| Formula | Space group | Case | Functional | Remark | Result | observed |
|---|---|---|---|---|---|---|
| Co2CuAl2 | R-3m, No. 166 | - | DFT-PBE | - | volume per atom 12.8 Å3/atom | - |
| PbCa2F6 | P-3m1, No. 164 | - | DFT-PBEsol | - | E_f -3.40 eV/atom | - |
| V5CN4 | R-3m, No. 166 | - | DFT-r2SCAN | - | cell length a 2.907 angstrom; lattice parameter c 35.61 angstrom; density ρ 6.171 g/cm³; mean NN distance 2.040 angstrom; min. N–1NN distance 2.041 angstrom; longest N bond length in the first coordination shell 2.109 angstrom | - |
| TiS | P-6m2, No. 187 | -2% uniaxial strain along [0001] | DFT-PBEsol | - | cell length a 3.241 angstrom; lattice parameter c 3.122 angstrom; density ρ 4.672 g/cm³; mean NN distance 2.437 angstrom; min. S–1NN distance 2.437 angstrom; longest S bond length in the first coordination shell 2.437 angstrom | unstrained TiS (P-6m2): a = 3.287, c = 3.21 Å (powder); unstrained TiS (rhombohedral, high temperature form): density = 4.5 g/cm³ |
| YIn2BN4 | I4/mmm, No. 139 | - | DFT-PBE | doubtful: the gap is so narrow that the bands may be inverted | effective mass of electrons 0.06 mₑ | - |
| WMoS3Te | P3m1, No. 156 | +3% biaxial strain in the (0001) plane, other dimensions held | PBE+D3(BJ) | without LO-TO splitting | top zone-centre optical mode 433 cm^-1 | - |
| BaSrHgSb2 | P3m1, No. 156 | - | PET-OMAD-S (machine-learned potential) | - | elastic constant C44 19.81 GPa | - |
| WMoS2Se2 | P-6m2, No. 187 | - | PBE+D3(BJ) | - | harmonic average of the effective mass of holes over crystal directions 0.758 mₑ | - |